Calculated properties

crystal, symmetry, system, functional, remark, calculated energy gap [eV], observed
Al2NiCo5, I4/mmm, -, r²SCAN, -, 0.00, -
TiNbMoGe, P4mm, -, HSE, -, 0.00, -
Zn2CdS3, Cc, -, HISS, -, 3.33, -
Mg2Ca2Sr2Sb3As, Cm, -, GGA-PBEsol, -, 0.57, -
TeSe2, C2, -0.8% [010] uniaxial strain, LDA (VWN), -, 0.83, -
CdO, Fm-3m, -, r2SCAN+SOC, doubtful: the gap is so narrow that the bands may be crossed or inverted, 0.04, "band gap = 0.84 eV (100 K, thermoreflectance)"
InY7O12, Pm, -, HSE, -, 3.97, -
Zn3Se2Te, Imm2, -, HSE, -, 2.07, -
Lu2Ru3Pt, R-3m, -, BEEF-vdW, -, 0.00, -
InRu2Ta, Fm-3m, same cell size and shape as TaRu2Al, LDA, -, 0.00, -
Al2Rh3Fe, P4/mmm, "+3% strain along [100], no Poisson relaxation", PBEsol+SOC, -, 0.00, -
SnPtPd2, P4/mmm, "(001)-plane biaxial strain: -4.5%, cell clamped out of plane", HSE, -, 0.00, -
AlTlPAs, P3m1, -, M06-2X, -, 2.62, -
SiH3Br, Cmc21, pressurized to 1 GPa, HSE06+D3, -, 5.98, -
ZnBaGe, P63/mmc, under biaxial strain of +2.4% in the (0001) plane, r²SCAN, -, 0.00, -
Mg2SnS3O, Cm, +3.6% shear strain between [001] and [010], HSE, -, 1.33, -
Sr4TeSI2, P2/m, -, optB88-vdW, -, 0.00, -
SnKP, P3m1, -, WC, -, 0.80, -
GaNiCoTi, I-4m2, pressurized to 4 GPa, LDA, -, 0.00, -
Bi3AuCu2Ba6, Immm, -, HSE, -, 0.44, -
wurtzite BN, -, under biaxial strain of +0.5% in the (11-20) plane, HSE, -, 6.64, unstrained BN (phase not stated): band gap = 6.0 eV
Zr2PSe2, C2/m, -, HSE12s, -, 0.00, -
TaW2Mo5, I4/mmm, -, HSE, -, 0.00, -
In2TlRbCl4, P2/m, -, DD-RSH-CAM, -, 3.70, -
MgZr4SiC2, P-6m2, -, LDA, -, 0.00, -
TiSn2S3Se3, P3m1, pressurized to 2 GPa, LDA, -, 0.00, -
HfSi3CGe3, R3m, -, HSE12, -, 0.57, -
Ga2In3As2P3, R3m, -, HSE, -, 0.77, -
Al6As5Sb, P3m1, +1.5% biaxial strain in the (0001) plane, HSE, -, 1.33, -
Ga2InAsSb2, P3m1, under biaxial strain of -4.5% in the (10-10) plane, GGA-PBEsol, -, 0.00, -
BaYAgTe3, Cmcm, -, HSE, -, 1.44, -
Sn3Pb3S4Se2, P3m1, +2% [0001] uniaxial strain, HSE, -, 0.56, -